formula & space group & system & theory & remark & result & experiment \\
\hline
rhombohedral BiAlO3 & R3c & +1% biaxial strain in the (0001) plane & MACE-MPA-0 (machine-learned potential) & - & cell volume per atom 11.8 Å3/atom & - \\
SiGe & P63/mmc & - & LAK & doubtful: it includes the strain energy of another functional's geometry & energy difference ΔE with respect to the Cm phase 598.5 meV per atom & - \\
rocksalt TiC & - & - & DFT-LDA & - & cell volume per atom 9.7 Å3/atom & volume 10.13 Å³/atom (diffraction) \\
Ag-In-Sn compound AgInSn & Cm & - & r²SCAN+rVV10 & doubtful: it includes the strain energy of another functional's geometry & formation enthalpy 0.03 eV atom⁻¹ & - \\
Ge3Si3N8 & R3 & +1.5% uniaxial strain along [0001] & GGA-PBEsol & - & calculated bandgap 2.89 eV & - \\
H2SeO3 & P1 & at 6 GPa & r²SCAN+D3(BJ) & - & effective mass of electrons 0.93 m_e & - \\
rocksalt LiCl & - & - & HSE06@PBE & - & calculated bandgap 7.76 eV & band gap 9.4 eV \\
Lu2AlAs3 (lutetium aluminum arsenide) & P-6m2 & - & PET-OMat-S (machine-learned potential) & without LO-TO splitting & highest phonon wavenumber at q = 0 (without LO–TO splitting) 281 cm-1 & - \\
CsCl-type CsH & Pm-3m & - & r2SCAN meta-GGA & - & hole conductivity effective mass (directional harmonic mean) 0.533 m_e & - \\
Ba3MnPtO6 (barium manganese platinum oxide) & R-3c & - & PBE+U & - & formation enthalpy -2.42 eV atom⁻¹ & - \\
GeSnO3 & Pm-3m & - & GGA-PBEsol & - & formation enthalpy -1.06 eV atom⁻¹ & - \\
GeBrI & - & atomically thin sheet & GGA-PBEsol & - & average nearest-neighbour interatomic distance 2.861 Å; thickness between the outermost atoms 3.316 Å; length of lattice vector a 4.089 Å; mean Ge-site bond distance (CN = 6) 2.887 Å & - \\
Ti-Ta-Ni-Pt compound Ti2TaNi6Pt3 & Pmm2 & - & PET-OMat-S (machine-learned potential) & - & formation enthalpy -0.54 eV atom⁻¹ & - \\
FeNiO2 & C2/m & -0.75% uniaxial strain along [010] & GGA-PBEsol & - & magnetic moment per atom 0.00 μB/atom & - \\
WMo3O12 & Pm & +5.4% shear strain between [100] and [001] & GGA-PBE & - & hole conductivity effective mass (directional harmonic mean) 1.817 m_e & - \\
KO4Cl & F-43m & - & PBEsol+D3(BJ) & - & lowest ω_opt(Γ) (< 0 if imaginary) -96.24 cm-1 & - \\
Zr2GeSiO8 & Imm2 & - & GGA-PBE & - & formation enthalpy -2.63 eV atom⁻¹ & - \\
NbN (niobium nitride) & Fm-3m & on the lattice of HfN & GGA-PBE & - & B0 216 GPa & unstrained NbN (Fm-3m): bulk modulus 348 GPa \\
Sn3SiO8 & R-3 & - & r2SCAN meta-GGA & - & cell volume per atom 10.1 Å3/atom & - \\
famatinite-type Ga3AlAs4 & - & +0.5% biaxial strain in the (100) plane & GGA-PBEsol & - & calculated bandgap 0.67 eV & Ga0.75Al0.25As (alloy, F-43m): band gap 1.81 eV (film, 300 K, direct, reflectivity) \\
WTeO6 & Pmma & - & r2SCAN meta-GGA & - & formation enthalpy -1.53 eV atom⁻¹ & - \\
Pt2Ni2GeSi3 & Pm & -2% biaxial strain in the (100) plane & GGA-PBE & - & mean density of states in a window of roughly ±0.2 eV centred on EF 0.256 states/eV per atom; E_strain 8.966 meV per atom; ⟨σ∥⟩ (tension positive) -4.770 GPa & - \\
HfTi3N4 (hafnium titanium nitride) & P4/mmm & +1% biaxial strain in the (001) plane & GGA-PBE & - & cell volume per atom 10.4 Å3/atom & - \\
MoSe2 (molybdenum selenide) & - & atomically thin sheet & DFT-LDA & - & average nearest-neighbour interatomic distance 2.507 Å; thickness between the outermost atoms 3.707 Å; length of lattice vector a 3.202 Å; b lattice parameter 5.841 Å; mean Mo-site bond distance (CN = 8) 2.587 Å & - \\